Crystal  Space group  Case  Functional  Remark  Result  observed
HfTaC2  Cm  -1% biaxial strain in the (001) plane  r2SCAN meta-GGA  -  volume 12 Å³/atom  -
HfZrTi2Ge4Si4  C222  +1.5% uniaxial strain along [010]  r2SCAN meta-GGA  -  longest distance from Ti to its first shell of neighbours 2.961 Å; mean transverse strain -0.245 %  -
lanthanum niobate  Pmc21, No. 26  cell parameters taken from YNbO4  DFT (PBE)  -  electron effective mass 2.67 m_e  -
W2SSeTe2  P3m1, No. 156  -  r²SCAN+rVV10  doubtful  electron effective mass 0.50 m_e  -
Pt3PdZn4  Pmm2, No. 25  ε_biax = +0.75% in the (001) plane  DFT (PBEsol)  -  calculated band gap 0.0 eV  -
Cu4BiAs3S4  Pm, No. 6  ε_biax = +1.6% in the (001) plane  DFT (PBEsol)  -  longest distance from As to its first shell of neighbours 2.568 Å; strain normal to the (001) plane -1.464 %  -
zinc-blende InP  F-43m  +0.5% biaxial strain in the (001) plane  HSE06@PBE  -  calculated smallest direct gap 1.042 eV  unstrained InP (F-43m): band gap 1.42 eV (Varshni fit to 0 K)
Pt6GeSi2  P-62m, No. 189  -  DFT (PBE)  -  volume 15 Å³/atom  -